First-principles data

Ti₂Cu₂SiP (space group Pmc2₁) by linear response in PBEsol -> electron-phonon coupling constant λ 0.27
rubidium hexafluoroplumbate (space group P-3m1) by r2SCAN -> mean atomic volume 17.5 A^3/atom
RbBa₂LuSi₂O₈ (space group C2/c) by r2SCAN, at 300 K with vibrations -> phonon-corrected volume V at 300 K from the r2SCAN meta-GGA 15.66 A^3/atom
WB₂Se₃S (space group P3m1) by rev-vdW-DF2 -> mean atomic volume 17.6 A^3/atom
lanthanum oxyiodide (space group P4/nmm) by r2SCAN -> high-frequency dielectric constant 4.52
Y₃Ir₃SiP₂ (space group P-62m) by PBEsol -> electron-phonon resistivity at 300 K 31.8 uOhm cm
HgAs₂Br₄ (space group P-1) by r2SCAN+D4 -> density 5.07 g/cm^3, energy relative to competing phases 100 meV per atom
BiInO3 (space group R3c) by r2SCAN -> mean atomic volume 14.5 A^3/atom [measured: BiInO3 (Pna21): volume = 13.99 Å³/atom (diffraction)]
K₂TeS₂ (space group Imm2) by r2SCAN+rVV10 -> lowest zone-centre optical mode frequency 71 cm^-1, highest zone-centre vibrational frequency including the LO shift 322 cm^-1, average frequency ω_avg of the polar lattice vibrations 128 cm^-1
NaBe₄TaO₇ (space group F-43m) by r2SCAN -> static dielectric constant 15.2
PbF₃ (space group R-3) by HSE06 -> calculated direct band gap 4.05 eV
GeF2 (space group P212121) by DD-r2SCANH with spin-orbit coupling -> calculated Eg 6.87 eV
Bi12PoO20 (space group I23) by r2SCAN -> heat of formation -1.24 eV/atom
Nb₂GeAs (space group P-6m2) by r2SCAN -> calculated Eg 0.00 eV
SrInPbH (space group P3m1) by HSE06 -> calculated Eg 0.30 eV
TiNbS6 (space group Pm) by r2SCAN+D4 -> total magnetic moment per atom 0.00 μB per atom
AlB2-type BaGa₂ by r2SCAN -> heat of formation -0.58 eV/atom
Cs₂Cd₃As₃ (space group P4/nmm) by r2SCAN -> total magnetic moment per atom 0.00 μB per atom
Ca₂(NO₃)(OH)₃ (space group P-62m) by crystal optics for second-harmonic generation (r2SCAN's bands, shifted to HSE06's gap) -> min. phase-matched λ2ω 268 nm, Δn at 1064 nm 0.085
strontium selenogallate (space group P4/nbm) by r2SCAN -> density 4.76 g/cm^3, energy relative to competing phases 10 meV per atom, cohesive energy Ec 3.74 eV/atom
magnesium nickel hydride (space group I-42m) by r2SCAN -> total magnetic moment per atom 0.00 μB per atom
B19 AuCd (space group Pmma) by r2SCAN+rVV10 -> ωp,min over all directions 8.71 eV, largest principal plasma frequency 9.30 eV, RMS Fermi velocity vF,rms 14.92 10⁵ m/s, ρ × λ 9.4 10⁻¹⁶ Ω m², best-axis ρλ product 8.8 10⁻¹⁶ Ω m², highest ρλ among the transport axes 9.8 10⁻¹⁶ Ω m²
VOs (space group Pm-3m) by r2SCAN -> heat of formation -0.32 eV/atom
YNi₂Ge₂ (space group I4/mmm) by phonons alone in PBEsol, at 300 K -> electronic mean free path ℓ at T = 300 K 5.9 nm